Computed values

- Ga$_{6}$Te$_{2}$Se$_{3}$S (Cm): r²SCAN+D3(BJ) volume 26 Å³ per atom
- Sr$_{2}$ZrSnS$_{6}$ (P$\bar{3}$m1): PBEsol volume 24 Å³ per atom
- SnGeSi$_{4}$ (Imm2): LDA volume 22 Å³ per atom
- quartz-type GeO$_{2}$: r2SCAN volume 14 Å³ per atom; vs measured: volume = 13.54 Å³/atom (298 K, diffraction)
- RuNiSi$_{2}$ (P2$_{1}$), +2% (001) biaxial strain: MACE-MPA-0 (machine-learned potential) volume 12 Å³ per atom
- Zn2SSe (P-4m2): PET-OMat-S+D3(BJ) (machine-learned potential) volume 21 Å³ per atom
- Ag$_{3}$Ni$_{2}$In (P$\bar{6}$m2), +1% (0001) biaxial strain: r2SCAN volume 16 Å³ per atom
- Nb$_{2}$O$_{5}$ (I4/mmm): MACE-MPA-0 (machine-learned potential) volume 19 Å³ per atom; vs measured: Nb2O5 (C2/c): volume = 11.91 Å³/atom (diffraction)
- Fe$_{5}$Co$_{3}$Pd$_{2}$ (P4/mmm): PET-OMat-S (machine-learned potential) volume 12 Å³ per atom
- IrNiGeSi (Pm): PBE volume 14 Å³ per atom
- ScCdInO4 (Imma), +1.5% uniaxial strain along [100]: MACE-MPA-0 (machine-learned potential) volume 14 Å³ per atom
- HfNbNi$_{2}$ (P4/mmm), at 6 GPa: PBE volume 15 Å³ per atom
- triclinic Li₄H₄SeSO₁₀ (P1, no. 1): PET-MAD-S 1.6 (machine-learned potential) volume 11 Å³ per atom
- MnFe$_{2}$Ni (C2/m), -1% (001) biaxial strain: PET-OMat-S (machine-learned potential) volume 11 Å³ per atom
- beta-Sn$_{3}$N$_{4}$ (P6$_{3}$/m): SevenNet-0+D3(BJ) (machine-learned potential) volume 17 Å³ per atom
- Fe$_{3}$Co$_{2}$Pt (P$\bar{3}$m1): PBEsol volume 12 Å³ per atom
- FeSeS (Pmn21), +1.2% biaxial strain in the (100) plane: PBEsol volume 15 Å³ per atom
- WMoN$_{2}$ (Pnnm): PET-MAD-S 1.6 (machine-learned potential) (remark: doubtful: the cells may differ in a second way, such as a distortion that only some of them made, so their differences needn't come from the stated change) volume 10 Å³ per atom
- beta-CuAlO$_{2}$, +3% (010) biaxial strain: PBEsol volume 11 Å³ per atom; vs measured: unstrained CuAlO2 (R-3m): volume = 10.04 Å³/atom (diffraction)
- NaInBr4 (P3m1): PBE+D3(BJ) volume 28 Å³ per atom; vs measured: NaInBr4 (P212121): volume = 32.80 Å³/atom (diffraction)
- MgZnSn$_{2}$O$_{6}$ (R3), -2% (0001) biaxial strain: PBEsol volume 11 Å³ per atom
- Ag$_{4}$I$_{3}$Cl (Pm$\bar{3}$m): LDA volume 24 Å³ per atom
- Nb4P2O (P-6m2), at 8 GPa: PET-MAD-S 1.6 (machine-learned potential) volume 15 Å³ per atom
- Ruddlesden-Popper Sr3Fe2O6 (I4/mmm): PBE volume 14 Å³ per atom
- HfNb2CN2 (Imm2), -2.4% uniaxial strain along [010]: PET-MAD-S 1.6 (machine-learned potential) volume 11 Å³ per atom
- SbAlPAs (Pmm2): PW91 volume 23 Å³ per atom
- Ge$_{11}$Si (Cm): PBEsol volume 23 Å³ per atom
- Sn3GeTe4 (R3m), +2.4% biaxial strain in the (10-10) plane: PBEsol volume 31 Å³ per atom
- Ti$_{5}$Nb (Pmmm), -2.4% (010) biaxial strain: optB88-vdW volume 17 Å³ per atom
- CoAuSn$_{8}$ (C222): MACE-MPA-0 (machine-learned potential) volume 24 Å³ per atom
- ScZnInO$_{4}$ (R3m): PBEsol volume 13 Å³ per atom
- NbZr$_{2}$O$_{6}$ (Immm): SevenNet-0 (machine-learned potential) volume 11 Å³ per atom